Simulation summary

Pb3GeO8 (Immm) by HSE => calculated least direct gap 0.46 eV
MnSe (P63mc) by HSE => calculated least direct gap 3.33 eV, calculated band gap with spin-orbit coupling 3.27 eV [expt.: MnSe (P63mc): band gap = 3.5 eV (nanostructure, optical gap)]
Nb2SiTe4 (P-1) by HSE => calculated least direct gap 0.63 eV
ordered Ga0.2Al0.8Sb (Imm2) by HSE => calculated least direct gap 1.79 eV, calculated band gap with spin-orbit coupling 1.35 eV [expt.: Ga0.2Al0.8Sb (alloy, F-43m): band gap = 1.49 eV (300 K, cast ingot, p-type 8.6e17 to 2.8e18 cm-3, optical)]
InSbSe3 (P2_1/m) by HSE => calculated least direct gap 1.46 eV [expt.: InSbSe3 (Pnma): band gap = 0.92 eV (optical measurement)]
Al2Ca3As4 (C2/c) by HSE => calculated least direct gap 1.73 eV
ZrWO4 (P2/c) by r²SCAN => calculated least direct gap 0.58 eV
ZnMg2BN3 (P6_3/mmc) by HSE => calculated least direct gap 2.09 eV, density 3.26 g/cm³, energy above competing phases 36 meV/atom